InBiS4 (space group #13)
functional: DFT (r2SCAN)
remark: without LO-TO splitting
maximum zone-center phonon frequency (no LO-TO splitting): 459 cm^-1

K6O2S (space group #162), at a pressure of 3 GPa
functional: PBEsol0
remark: without LO-TO splitting
maximum zone-center phonon frequency (no LO-TO splitting): 352 cm^-1

potassium hexafluoroarsenate (KAsF6) (space group #148), +3% [0001] uniaxial strain, lateral dimensions fixed
functional: DFT (PBEsol)
remark: without LO-TO splitting
maximum zone-center phonon frequency (no LO-TO splitting): 653 cm^-1
measured: unstrained KAsF6 (R-3): highest zone-centre phonon = 703 cm⁻¹ (powder, infrared absorption)

ZrPt2Zn (space group P4/mmm)
functional: DFT (r2SCAN)
remark: without LO-TO splitting
maximum zone-center phonon frequency (no LO-TO splitting): 209 cm^-1

ordered Cd0.5Zn1.5GeO4 (space group #166)
functional: DFT (PBEsol)
remark: without LO-TO splitting
maximum zone-center phonon frequency (no LO-TO splitting): 718 cm^-1

IrPt4 (space group I4/m), -2% uniaxial strain along [110]
functional: DFT (r2SCAN)
remark: without LO-TO splitting
maximum zone-center phonon frequency (no LO-TO splitting): 183 cm^-1

In2Si2S3O3 (space group #1), +1% [001] uniaxial strain
functional: DFT (r2SCAN)
remark: without LO-TO splitting
maximum zone-center phonon frequency (no LO-TO splitting): 874 cm^-1

KGaS3 (space group Cmc21)
functional: DFT (r2SCAN)
remark: without LO-TO splitting
maximum zone-center phonon frequency (no LO-TO splitting): 466 cm^-1

Rh2CuGe (space group P4/mmm)
functional: DFT (r2SCAN)
remark: without LO-TO splitting
maximum zone-center phonon frequency (no LO-TO splitting): 264 cm^-1

beta-tungsten, +1% [110] uniaxial strain, lateral dimensions fixed
functional: EAM (force field)
remark: without LO-TO splitting
maximum zone-center phonon frequency (no LO-TO splitting): 182 cm^-1

MgGa2Te4 (space group #111)
functional: DFT (PBEsol)
remark: without LO-TO splitting
maximum zone-center phonon frequency (no LO-TO splitting): 272 cm^-1

Ti2NiAu (space group #99), biaxially strained by +2.4% in the (100) plane
functional: MACE-MPA-0 (machine-learned potential)
remark: without LO-TO splitting
maximum zone-center phonon frequency (no LO-TO splitting): 275 cm^-1

Sc2TiNbO7 (space group #8)
functional: DFT (r2SCAN)
remark: without LO-TO splitting
maximum zone-center phonon frequency (no LO-TO splitting): 802 cm^-1

cubic diamond (carbon), +2.4% [111] uniaxial strain, lateral dimensions fixed
functional: r2SCAN+D4
remark: without LO-TO splitting
maximum zone-center phonon frequency (no LO-TO splitting): 1321 cm^-1
measured: unstrained C (diamond, Fd-3m): highest zone-centre phonon = 1332 cm⁻¹ (single crystal, T2g, Raman)

Sc2GaP (space group Cmcm), +1% biaxial strain in the (001) plane
functional: DFT (PBEsol)
remark: without LO-TO splitting
maximum zone-center phonon frequency (no LO-TO splitting): 363 cm^-1

ordered In1.5Ga0.5NAs (space group #156)
functional: DFT (PBEsol)
remark: without LO-TO splitting
maximum zone-center phonon frequency (no LO-TO splitting): 518 cm^-1